DFT results

Th3P4-type La$_{3}$S$_{4}$ by r2SCAN+D3 -> cell volume per atom 23.6 Å³ per atom; vs measured: volume 23.52 Å³/atom (diffraction)
chalcopyrite FeCuS$_{2}$ by revPBE -> formation enthalpy -0.34 eV atom⁻¹; vs measured: formation enthalpy -181 kJ/mol, or -0.469 eV/atom (tetragonal)
Au (Fm$\bar{3}$m) by optB86b-vdW -> lattice parameter a 4.121 Å; vs measured: a = 4.07 Å (cubic)
chalcopyrite GaAgSe$_{2}$ (I$\bar{4}$2d) by DFT-PBE -> lattice parameter a 6.053 Å, length of lattice vector c 11.252 Å; vs measured: a = 5.96 Å
tetragonal TlS (I4/mcm) by r2SCANh -> lattice parameter a 7.877 Å, length of lattice vector c 6.882 Å; vs measured: a = 7.79, c = 6.79 Å (powder X-ray diffraction at room temperature)
W$_{2}$YbLiO$_{8}$ (P2/c) by revPBE -> local spin moment on Yb 0.80 μ_B
CdEuGeS$_{4}$ (Ama2) by optB88-vdW -> local spin moment on Eu 6.75 μ_B
AuBe5-type Ni$_{5}$Zr by BLYP -> cell volume per atom 13.1 Å³ per atom
SnCdTl$_{2}$Se$_{4}$ (I$\bar{4}$2m) by optB88-vdW -> lattice parameter a 8.135 Å, length of lattice vector c 6.972 Å; vs measured: a = 8.049, c = 6.857 Å (polycrystal, powder X-ray diffraction)
2H-WSe$_{2}$ by BEEF-vdW -> cell volume per atom 22.5 Å³ per atom; vs measured: volume 20.15 Å³/atom (diffraction)
ZrCuRbS$_{3}$ (Cmcm) by HSEsol -> cell volume per atom 22.0 Å³ per atom
ilmenite-type TiCoO$_{3}$ by vdW-DF2 (remark: without LO-TO splitting) -> highest-frequency Γ mode without LO–TO splitting 624 cm-1; vs measured: highest zone-centre phonon 693 cm⁻¹ (ilmenite, single crystal, 300 K, polarized Raman scattering)
Cs2KMnF6 (Fm-3m) by HSEsol -> effective isotropic shear modulus μ 18.7 GPa, isotropic modulus of elasticity E 48.3 GPa, Poisson's ratio of a randomly oriented polycrystal 0.292
Hg$_{3}$AsS$_{4}$Br (P6$_{3}$mc) by PBE+D3 -> cell volume per atom 24.9 Å³ per atom
haydeeite (Cu$_{3}$MgO$_{6}$H$_{6}$Cl$_{2}$) by DFT (LDA) -> cell volume per atom 10.0 Å³ per atom; vs measured: volume 10.88 Å³/atom (293 K, diffraction)
AlV$_{2}$C MAX phase by r2SCAN+D4 -> lattice parameter a 2.878 Å, length of lattice vector c 13.080 Å; vs measured: a = 2.916, c = 13.13 Å
Al$_{3}$Na$_{5}$F$_{14}$ (P4/mnc) by MACE-MPA-0 (a learned potential that was trained on PBE), at its own relaxed structure and not DFT's -> formation enthalpy -3.23 eV atom⁻¹; vs measured: formation enthalpy -7580 kJ/mol (298 K, thermochemical tables)
α-W$_{2}$ZrO$_{8}$ by rVV10 -> lattice parameter a 9.297 Å; vs measured: a = 9.149 Å (298 K, powder X-ray diffraction)
Cs2ZnSn3Se8 (P2_12_12_1, no. 19) by DFT (r2SCAN) -> lattice parameter a 7.913 Å, cell parameter along the b axis 13.044 Å, length of lattice vector c 18.622 Å; vs measured: a = 7.815, b = 12.653, c = 18.375 Å (293 K, diffraction, on the paper's own axes)
HfB$_{2}$O$_{5}$ (P2$_{1}$/c) by DFT-PBEsol -> lattice parameter a 4.377 Å, cell parameter along the b axis 6.900 Å, length of lattice vector c 8.964 Å, lattice angle β 90.70 deg; vs measured: a = 4.384, b = 6.905, c = 8.973 Å (X-ray diffraction, on the paper's own axes)
KV$_{2}$O$_{13}$I$_{3}$ (Ima2) by LAK -> lattice parameter a 13.875 Å, cell parameter along the b axis 10.367 Å, length of lattice vector c 8.235 Å; vs measured: a = 14.136, b = 10.201, c = 8.064 Å (293 K, diffraction, on the paper's own axes)
spinel Fe$_{2}$GeO$_{4}$ by vdW-DF2 -> local spin moment on Fe 3.42 μ_B; vs measured: ordered moment 3 μB (for Fe, give or take 0.1, in a non-coplanar order with six propagation vectors, by neutron diffraction, on a single crystal)
Ag3PO4 (P-43n) by MS2 -> formation enthalpy -1.03 eV atom⁻¹; vs measured: formation enthalpy -988.31 kJ/mol
Aurivillius-phase Nb$_{2}$Bi$_{2}$SrO$_{9}$ (Cmc2$_{1}$) by PBE+D3 (remark: without LO-TO splitting) -> highest-frequency Γ mode without LO–TO splitting 861 cm-1